CuZnAs (space group P63mc) | M11-L (remark: doubtful: the gap is so narrow that the bands may be crossed or inverted) | calculated smallest direct gap: 0.077 eV
AgPb2GaS4 (space group #31) | TASK | calculated smallest direct gap: 2.389 eV
ordered Ba0.5Sr0.5Se0.75Te0.25 (space group #47), +2% biaxial strain in the (001) plane | HSE | calculated smallest direct gap: 2.711 eV | strain energy: 6.373 meV atom⁻¹ | average in-plane stress (σ_xx + σ_yy)/2 (tensile > 0): 1.412 GPa
Mg3Cd3S4Se2 (space group #156), +3% biaxial strain in the (0001) plane | M08-HX | calculated smallest direct gap: 4.565 eV
Hf3PtSe8 (space group #1), -3% biaxial strain in the (001) plane, other dimensions held | M06-SX | calculated smallest direct gap: 1.232 eV
Pb3MgS4 (space group #25) | HSE | calculated smallest direct gap: 1.024 eV
scandium sesquiselenide (space group #70), -2% biaxial strain in the (001) plane | HSEsol | calculated smallest direct gap: 1.192 eV; vs measured: unstrained Sc2Se3 (Fddd): band gap = 2.13 eV
CuGaO2 (space group Pna21) | LDA (remark: doubtful: the gap is so narrow that the bands may be crossed or inverted) | calculated smallest direct gap: 0.136 eV; vs measured: band gap = 1.47 eV (powder, diffuse reflectance absorption edge)
ordered In0.8Ga0.2N (space group #82), -1.2% biaxial strain in the (001) plane | HSE | calculated smallest direct gap: 0.896 eV | strain energy: 2.292 meV atom⁻¹ | average in-plane stress (σ_xx + σ_yy)/2 (tensile > 0): -2.129 GPa; vs measured: In0.8Ga0.2N (alloy, P63mc): band gap = 0.98 eV (film, 10 K, photoluminescence)
SrRhO6Cl (space group #149) | CAM-B3LYP | calculated smallest direct gap: 6.841 eV
AgYPo2 (space group #166) | HSE | calculated smallest direct gap: 1.726 eV
Ga5ScN6 (space group #25), on the lattice of Ga5AlN6 | LDA | calculated smallest direct gap: 2.451 eV